Calculated properties

compound	symmetry	case	lab value	theory	remark	result
CdIn2O4	Imma	+1.5% biaxial strain in the (001) plane	-	GGA-PBEsol	-	strain energy Es 2.339 meV/atom; mean in-plane stress σ∥ (positive = tensile) 1.894 GPa
Fe2PBr	#99	magnetic ordering: ferromagnetic	-	DFT-LDA	doubtful: it includes the strain energy of another functional's geometry	formation energy -0.11 eV/atom
ScInAl2N4	#156	at 1.5 GPa	-	HSE03	-	calculated minimum direct band gap 2.518 eV
quartz (SiO2)	#154	-	SiO2 (P42/mnm): optical gap = 8.75 eV (single crystal, 290 K, optical absorption threshold)	GGA-PBEsol	-	calculated minimum direct band gap 6.036 eV
NiZnSn8	#21	-0.75% (100) biaxial strain	-	GGA-PBE	-	unit cell dimension a 6.509 Å; cell parameter along the b axis 11.79 Å; lattice parameter c 6.429 Å; density 7.228 g cm⁻³; ⟨dNN⟩ 2.752 Å; minimum distance from Zn to its nearest neighbors 2.875 Å
GaAlPAs	#25	-2.4% [010] uniaxial strain	-	GW (G0W0@PBE)	-	calculated band gap Eg 1.56 eV
LiAg6Cd	P4/mmm	-	-	LAK	-	electronic density of states near the Fermi level (within about 0.2 eV) 0.270 states/eV per atom
Pt8GeSi7	Cm	on the lattice of Ni8GeSi7	-	RPBE	-	electronic density of states near the Fermi level (within about 0.4 eV) 0.211 states/eV per atom
Pb3Sn2TiO9	#6	+0.8% (001) biaxial strain	-	GGA-PBEsol	-	strain energy Es 0.899 meV/atom; mean in-plane stress σ∥ (positive = tensile) 1.604 GPa
rock salt NaI	-	at 4 GPa	NaI (Fm-3m) at ambient pressure: band gap = 5.9 eV (300 K, Tl-activated scintillator)	GW (G0W0@PBE)	-	calculated band gap Eg 6.05 eV
Mn3Co6Ga2Si	#139	+0.5% (001) biaxial strain	-	GGA-PBEsol	-	out-of-plane strain normal to (001) -0.627 %
W2SSe3	-	sheet, +1.6% uniaxial strain in its plane, at right angles to a shortest lattice vector	-	r²SCAN	-	unit cell dimension a 3.272 Å; cell parameter along the b axis 5.772 Å; ⟨dNN⟩ 2.476 Å; thickness between the outermost atoms 3.364 Å; minimum distance from Se to its nearest neighbors 2.529 Å; maximum first-shell bond length around selenium 2.559 Å
rutile MnO2	-	-	ordered moment = 2.34 μB (for Mn)	DFT-LDA	not the ground state	maximum site-projected spin moment 2.877 Bohr magnetons
HfSiC2	#156	-	-	rev-vdW-DF2	doubtful: it includes the strain energy of another functional's geometry	formation energy -0.18 eV/atom
CrVS4	#10	-1.5% (001) biaxial strain	-	PBE+D3(BJ)	-	unit cell dimension a 5.364 Å; cell parameter along the b axis 3.100 Å; lattice parameter c 5.701 Å; density 4.049 g cm⁻³; ⟨dNN⟩ 2.308 Å; minimum distance from V to its nearest neighbors 2.314 Å
LaYIn2O6	#156	at 3 GPa	-	r²SCAN	-	unit cell dimension a 3.641 Å; lattice parameter c 11.59 Å; density 6.904 g cm⁻³; ⟨dNN⟩ 2.256 Å; minimum distance from O to its nearest neighbors 2.155 Å; maximum first-shell bond length around oxygen 3.135 Å
MoSeS	-	sheet	-	GGA-PBE	doubtful	electron affinity 3.72 eV
Ge3Si5	#8	at 8 GPa	-	GGA-PBE	-	volume 19.9 Å³/atom
Al4As3Sb	#38	-	-	r²SCAN	-	harmonic mean of the directional hole effective masses 0.251 m₀
AuZn2Ga2	#37	-1.5% (010) biaxial strain	-	GGA-PBE	doubtful: the k-mesh, or the interpolation on it, may be too coarse	electronic density of states near the Fermi level (within about 0.2 eV) 0.294 states/eV per atom
Pb2SnHfO6	#160	uniaxial strain ∥ [11-20]: -4.5%, transverse dimensions constant	-	GGA-PBEsol	-	harmonic mean of the directional hole effective masses 0.779 m₀
Au2CuSn3	#167	-	-	RPBE	doubtful: the average over energy may be far from the value at the Fermi level itself, and can even change the other way	electronic density of states near the Fermi level (within about 0.4 eV) 0.349 states/eV per atom
SiGe	#156	at 4 GPa	-	GGA-PBE	-	dilatation ΔV/V -4.681 %
cubic K2SiF6	-	uniaxial strain ∥ [001]: +1.6%, transverse dimensions constant	unstrained K2SiF6 (Fm-3m): refractive index = 1.34 (at 589 nm)	GGA-PBE	-	lowest optical phonon frequency at Γ (imaginary shown as negative) 24.13 cm⁻¹; direction-averaged optical dielectric constant 1.843; long-wavelength refractive index n∞ averaged over polarisation directions 1.358; optical birefringence (extraordinary minus ordinary) 0.001